Calculated properties

Within r²SCAN, Sr4InSn3 in Pmm2 is found to have a mean atomic volume of 35 Å3/atom.

Sr3GaAlSn2 in Imm2 was studied in r²SCAN, where its mean atomic volume equals 31 Å3/atom.

CrSb2S4Br in No. 12 was studied in r²SCAN+rVV10, where its mean atomic volume equals 23 Å3/atom.

lead pyroantimonate in No. 46 was studied in r²SCAN, where its mean atomic volume equals 14 Å3/atom. In experiments on it, the volume is 13.93 Å³/atom (diffraction).

La2Y3Rh2 in No. 12 was studied in r²SCAN, where its mean atomic volume equals 28 Å3/atom.

Within r²SCAN, Na2LiMgH5 in No. 36 is found to have a mean atomic volume of 12 Å3/atom.

Within r²SCAN, K3MoO3(PO4) in No. 12 is found to have a mean atomic volume of 15 Å3/atom. Measurements on it find a volume of 15.26 Å³/atom (293 K, diffraction).

LaMg5Ni in No. 63 was studied in r²SCAN, where its mean atomic volume equals 22 Å3/atom.

Ti4AuPN2 in No. 187 was studied in r²SCAN, where its mean atomic volume equals 13 Å3/atom.

Within r²SCAN, Ti3NiIr2Ga3 in No. 189 is found to have a mean atomic volume of 15 Å3/atom.

Within r²SCAN, La2CoRu in No. 11 is found to have a mean atomic volume of 25 Å3/atom.

FeSiP6 in No. 12 was studied in r²SCAN, where its mean atomic volume equals 15 Å3/atom.